First-principles data

ZnTe (space group P6422), -3% biaxial strain in the (10-10) plane by GGA-PBEsol -> hole mass (harmonic mean over directions) 0.091 m_e, energy relative to the unstrained cell 17.06 meV/atom, mean in-plane stress, positive in tension -3.449 GPa [measured: unstrained ZnTe (zincblende, F-43m): hole mass 0.65 m_e]
AlLiSe4Sn (space group I-4) by GGA-PBEsol -> hole mass (harmonic mean over directions) 0.413 m_e, median energy of the optical transitions 4.816 eV
O5TaV (space group Pmc21), biaxially strained by +1.5% in the (001) plane by GGA-PBEsol (remark: doubtful) -> hole mass (harmonic mean over directions) 5.983 m_e
C3H3BrO2 (space group Cmc21), at 3 GPa by OFR2 -> hole mass (harmonic mean over directions) 3.512 m_e, median energy of the optical transitions 8.177 eV
S3Zr (space group P21/m), uniaxial strain ε = -0.75% along [001] by GFN1-xTB (tight binding) (remark: doubtful: it relaxed to a cell whose proportions differ from the given one's by over 8%) -> hole mass (harmonic mean over directions) 1.391 m_e, energy relative to the unstrained cell 0.180 meV/atom, uniaxial stress, positive in tension -0.413 GPa [measured: unstrained S3Zr (P21/m): hole mass 0.49 m_e (along a, nano-ARPES)]
HgPbS3SeZn2 (space group Cm), in the CdHgZn2S3Se lattice by r²SCAN -> hole mass (harmonic mean over directions) 0.903 m_e
Cl2H5N (space group Imm2), sheared by +3.6% between the [010] and [001] axes by LDA (remark: doubtful) -> hole mass (harmonic mean over directions) 1.957 m_e
C2HgN2Se2 (space group C2/m), at 2 GPa by r2SCAN+D3(BJ) -> hole mass (harmonic mean over directions) 0.821 m_e